Calculated properties

BEEF-vdW predicts that V_Ge^0 (site 2 of 6) in Sn2SiGe3 [P1] (vs. pure elements, 24 atoms/cell) (remark: doubtful: it includes the strain energy of another functional's geometry) has a defect formation energy of 1.50 eV.
HSE06 hybrid DFT predicts that AlY3N [Pm-3m] has a density of states within about 0.4 eV of the Fermi level of 0.343 states/eV per atom.
HISS gives Zr4N3 [P-1] a density of states within about 0.4 eV of the Fermi level of 0.309 states/eV per atom.
r2SCAN meta-GGA predicts that the (11-20) facet of MoVC [P3m1] (7.4-Å-thick slab) has a density of states within about 0.2 eV of the Fermi level of 0.824 states/eV per atom.
DFT (PBEsol) gives N_O in AuO [I41/a] (1 out of 16) a substitution energy of 2.32 eV.
PET-MAD-S 1.6 (machine-learned potential) gives K4AsP3H4 [P1] an energy of formation of -0.38 eV per atom.
r2SCAN meta-GGA predicts that the (11-20) facet of Sn2Pd3Sc2 [R3m] (11.3-Å-thick slab) has a mean distance to the nearest neighbour of 2.712 Å, a distance between the film's outermost nuclei of 9.359 Å and a shortest distance between two atoms of 2.630 Å.
DFT (PBEsol) gives Cs3AuO [P63/mmc] a volume of 36.1 Å³ per atom. Experiment gives it a volume of 37.49 Å³/atom (diffraction).
SCAN predicts that PtNiFe6 [P4/mmm] has a density of states within about 0.4 eV of the Fermi level of 0.707 states/eV per atom, a spin polarisation near the Fermi level of -62.39 % and a largest spin moment on one atom of 3.021 μB.
rev-vdW-DF2 gives Au_Pd (site 1 of 3) in ZnPd4Sr2P3 [C222] (1 out of 12) (remark: doubtful: it includes the strain energy of another functional's geometry) a substitution energy of 0.61 eV.
r2SCAN+D3(BJ)-ATM predicts that a neutral S-on-Pt antisite (site 2 of 4) in Pt4S4Se3Te [Pm] (24-atom cell) has a density of states within about 0.4 eV of the Fermi level of 0.178 states/eV per atom.
HSE06 hybrid DFT gives the (10-11) surface of PtAg [R-3m] (4.8 Å film) a work function of 5.05 eV.
r2SCAN meta-GGA predicts that V_P^0 (site 2 of 4) in Al3Ga3P4As2 [Cm] (36-atom supercell) has a mean outward shift of the defect site's first shell of neighbours of -0.144 Å and a largest shift of a host atom of 0.388 Å.
MACE-MPA-0 (machine-learned potential) gives S substituting for N in Hf4InGaN2 [P-6m2] (1 in 8) a substitution energy of 1.77 eV.
DFT (PBEsol) predicts that H8N2IBr [P4mm] (remark: doubtful: it includes the strain energy of another functional's geometry) has an energy of mixing from H4NI and H4NBr in the P4/nmm structure of 2.656 meV/atom.
PBEsol+DMFT predicts that CrTiP [P-62m] has a largest lasting moment of a d shell in the paramagnet of 0.234 μB, a largest instantaneous moment of a d shell of 1.918 μB and a mass enhancement of the quasiparticles of 1.272.
PET-OMat-S (machine-learned potential) predicts that Bi_Cd in CdCu2GeS3Se [Cm] (1 out of 4) has a substitution energy of 1.58 eV.
HSE06 hybrid DFT gives a (10-10) film of Ba2LaAg6 (about 7 Å thick ({11-20} on the underlying hexagonal axes)) a theoretical band gap of 0.00 eV.
HISS gives the (11-20) facet of corundum-type In2O3 (5.5-Å-thick slab) an ionization potential of 8.02 eV. As measured, In2O3 (Ia-3) has an ionisation energy of 8.15 eV.
PET-OMAD-S (machine-learned potential) gives V_B^0 in Rh2SrB2N [I4/mmm] (vs. pure elements, 30 atoms/cell) a defect formation energy of 4.11 eV.
WC predicts that Al_P^0 (site 4 of 6) in Al4GaBP6 [P1] (24-atom supercell) has a theoretical gap between filled and empty levels of 0.000 eV.
optB88-vdW gives the (0001) facet of Mo3Nb [R-3m] (5.5-Å-thick slab) a density of states within about 0.2 eV of the Fermi level of 1.131 states/eV per atom.
SevenNet-0 (machine-learned potential) predicts that P substituting for O (next to 3 Mg and 1 Zn) in MgZnO2 [Pmc21] (1 in 16) has a substitution energy of 6.12 eV.
HSE06 hybrid DFT gives Ca substituting for Sr in SrMg2Pd [Cmcm] (1 in 8) a substitution energy of -0.03 eV.